DFT results

PET-MAD-S 1.6 (machine-learned potential) gives CdH12TeO9 (R3) (at 1.5 GPa) an average volume per atom of 9.2 Å^3/atom. r²SCAN gives orthorhombic Ni$_2$VSi$_3$ (Ibam) an enthalpy of formation of -0.26 eV/atom. MACE-MPA-0 (machine-learned potential) predicts that monoclinic ZrMoSe$_3$Te (Pm) (remark: doubtful: it includes the strain energy of another functional's geometry) has an enthalpy of formation of -0.76 eV/atom. GGA-PBEsol predicts that Ti6ZnSn (P4/mmm) (-2% uniaxial strain along [001]) has a density of states within about 0.4 eV of the Fermi energy of 1.290 states/eV per atom, an energy difference ΔE with respect to the unstrained lattice of 1.596 meV atom⁻¹ and a stress along the uniaxial loading direction (positive for tension) of -1.215 GPa. GGA-PBEsol predicts that ZrNbFe2P2 (Pmn21) (remark: doubtful: the average over energy may be far from the value at the Fermi level itself, and can even change the other way) has a density of states within about 0.4 eV of the Fermi energy of 0.646 states/eV per atom. r2SCAN+SOC gives Sc8ZrN6 (R-3) a density of states within about 0.4 eV of the Fermi energy of 0.357 states/eV per atom. MS2 predicts that tetragonal TiHfO$_4$ (P$\bar{4}$2$_1$m) (biaxial ε$_∥$ = -0.8%, (001) plane) has an average volume per atom of 11.3 Å^3/atom. DFT-LDA predicts that rhombohedral Ti$_2$BiNaO$_6$ (R3) (biaxial ε$_∥$ = -2.4%, (0001) plane) has a calculated direct gap E$_g$,dir of 2.655 eV. As measured, unstrained Ti2BiNaO6 (alloy, R3c) has a band gap of 3.26 eV (diffuse reflectance). GGA-PBEsol gives trigonal TaHf$_3$P$_4$ (P3m1) an average volume per atom of 17.2 Å^3/atom. r²SCAN gives SnGe12C3 (Pm) a ρ of 5.592 g/cm³, a mean nearest-neighbour distance of 2.174 Å, a lattice parameter a of 6.570 Å, a cell length b of 3.770 Å, a unit cell dimension c of 12.48 Å and a lattice parameter β (conventional cell) of 99.72 deg. HSE gives Pd3Pt2Fe3 (R-3m) (on the lattice of Co3Pt2Fe3) a density of states within about 0.2 eV of the Fermi energy of 0.348 states/eV per atom, a spin polarization around the Fermi energy of -43.34 % and a largest local magnetic moment (spin contribution) of 3.529 μ_B. r2SCAN+rVV10 gives monoclinic MoZr$_2$HfTe$_8$ (C2/m) an average volume per atom of 29.2 Å^3/atom. GGA-PBEsol gives rhombohedral BiBa$_2$SbO$_6$ (R$\bar{3}$) (biaxial ε$_∥$ = -1%, (0001) plane) a calculated direct gap E$_g$,dir of 2.741 eV. r²SCAN gives hexagonal In$_4$Pt$_6$CaSr (P6/mmm) an enthalpy of formation of -0.74 eV/atom. rev-vdW-DF2 predicts that rhombohedral SnGe$_3$O$_6$ (R3) (remark: doubtful: two programs disagree under rev-vdW-DF2) has a direction-averaged hole mass m$_h$ (harmonic mean) of 1.100 m₀. vdW-DF2 gives tetragonal CdPb$_4$S$_3$Se$_2$ (I4/mmm) (-2.4% [001] uniaxial strain) a calculated energy band gap of 0.40 eV. HSE predicts that orthorhombic InS (Pnnm) (+3% [100] uniaxial strain) has a calculated energy band gap of 2.72 eV. As measured, unstrained InS (orthorhombic, Pnnm) has a band gap of 1.9 eV. HSE06+D3(BJ) predicts that tetragonal NbVO$_5$ (P4/nmm) (+0.75% [100] uniaxial strain) has a calculated direct gap E$_g$,dir of 2.767 eV. r²SCAN predicts that FeZn6Ga6 (C2/m) has a magnetic moment per atom of 0.12 Bohr magnetons per atom. rev-vdW-DF2 predicts that monoclinic HgPb$_2$O$_2$Cl$_2$ (C2/m) (+2.4% biaxial (010) strain at constant perpendicular cell length) has a calculated energy band gap of 2.24 eV. MACE-MPA-0 (machine-learned potential) predicts that tetragonal Ir$_2$PdPtFe$_6$ (P4mm) (remark: not the ground state) has a bulk modulus K of 176 GPa. HSE06@PBE gives orthorhombic LiHS (Pmc2$_1$) a calculated direct gap E$_g$,dir of 4.556 eV. GGA-PBEsol predicts that keatite (SiO$_2$) (-1.5% [001] uniaxial strain) has an average volume per atom of 14.2 Å^3/atom. When unstrained SiO2 (P41212) is measured, the volume is 13.34 Å³/atom (diffraction). SCAN gives Fr2KGaCl6 (Fm-3m) (remark: doubtful) a direction-averaged hole mass m$_h$ (harmonic mean) of 2.402 m₀.